Computed values

low-temperature orthorhombic NaCN (space group Pmmn) by HSE06, of the electrons alone, at long wavelengths => birefringence 0.125, refractive index 1.463; vs experiment: NaCN (Fm-3m): refractive index 1.452 (at 589 nm, 298 K)
Nb3ReOs2 (space group P-3m1, trigonal) by DFT-r2SCAN => magnetic moment 0.00 μB per atom
Cs3Zr4Se8 (space group R-3m, rhombohedral) by r²SCAN+rVV10 => spin polarisation of the current, negative for the minority spin 0.0 %, root-mean-square Fermi velocity 4.94 10⁵ m/s, lowest plasma frequency of any direction 0.80 eV, resistivity times mean free path 28.4 10⁻¹⁶ Ω m², resistivity times mean free path, along the best axis 19.4 10⁻¹⁶ Ω m², resistivity times mean free path, along the worst axis 372.8 10⁻¹⁶ Ω m²
cubic SrF2 (space group Fm-3m, cubic) by Boltzmann equation in r²SCAN => share of the lattice thermal conductivity that is tunnelling between modes at 300 K by the Boltzmann equation in r2SCAN 2 %, mean lattice thermal conductivity in r2SCAN at 300 K 10.07 W/(m K), ratio of the best direction's lattice thermal conductivity to the worst's at 300 K by the Boltzmann equation in r2SCAN 1.00, lattice thermal conductivity in its worst direction at 300 K by the Boltzmann equation in r2SCAN 10.07 W/(m K), mean width of the phonons, as a share of their frequency, at 300 K by the Boltzmann equation in r2SCAN 2.3 %; vs experiment: thermal conductivity 9.035 W/(m K) (300 K)